{"formula": "monoclinic ordered NbPdSi0.25Ge0.75", "sg": "No. 6", "xc": "PBEsol", "average volume per atom [Å3/atom]": 15.4}
{"formula": "tetragonal Cu2InBi2Se2O4", "sg": "No. 139", "case": "point defect W(Bi), 1 out of 8", "xc": "HSE06", "mean density of states in a window of roughly ±0.4 eV centred on E_F [states/eV per atom]": 0.112}
{"formula": "hexagonal LaBr3(0001) surface", "sg": "No. 176", "case": "slab thickness = 20.0 Å", "xc": "LDA", "calculated direct band gap [eV]": 2.962, "measured": "bulk LaBr3 (P63/m): band gap = 5.9 eV"}
{"formula": "tetragonal Y2IrRh", "sg": "No. 123", "case": "neutral point defect Y(Ir), 32-atom supercell, referenced to the pure elements", "xc": "MACE-MPA-0 (machine-learned potential)", "E_form [eV]": 2.62}
{"formula": "rhombohedral Ga4AlN2As3", "sg": "No. 160", "case": "neutral point defect v(N) (next to 4 Ga), 30-atom supercell, referenced to the pure elements", "xc": "vdW-DF", "remark": "doubtful: it includes the strain energy of another functional's geometry", "E_form [eV]": 0.73}
{"formula": "tetragonal NaCuZnSnS4", "sg": "No. 82", "xc": "HSE06", "calculated band-gap energy [eV]": 1.78}
{"formula": "triclinic CaNbO4(1 1 0) surface", "sg": "No. 2", "case": "slab thickness = 3.7 Å", "xc": "r²SCAN", "average nearest-neighbor distance ⟨d_NN⟩ [Å]": 1.865, "vertical distance between the film's topmost and bottommost nuclei [Å]": 2.200, "closest atom–atom distance [Å]": 1.466}
{"formula": "rhombohedral Y2NO", "sg": "No. 166", "case": "point defect Cl(N), 1 out of 7", "xc": "HSE06", "mean density of states in a window of roughly ±0.4 eV centred on E_F [states/eV per atom]": 0.216}
{"formula": "trigonal MoN", "sg": "No. 159", "case": "point defect Zn(Mo) (site 1 of 2), 1 out of 24", "xc": "LDA", "mean density of states in a window of roughly ±0.4 eV centred on E_F [states/eV per atom]": 0.391}
{"formula": "triclinic ordered Ga2AlP0.5Sb1.5Bi", "sg": "No. 1", "xc": "PET-OMat-S (machine-learned potential)", "average volume per atom [Å3/atom]": 29.5}
{"formula": "triclinic Na4CoO4", "sg": "No. 2", "case": "neutral point defect v(O) (site 3 of 4), 36-atom supercell, referenced to the pure elements", "xc": "HSE06", "remark": "not the ground state; doubtful: it includes the strain energy of another functional's geometry", "E_form [eV]": 2.62}
{"formula": "tetragonal MnGe2(1 0 1) surface", "sg": "No. 140", "case": "slab thickness = 13.2 Å", "xc": "r²SCAN", "surface energy [J/m²]": 0.85}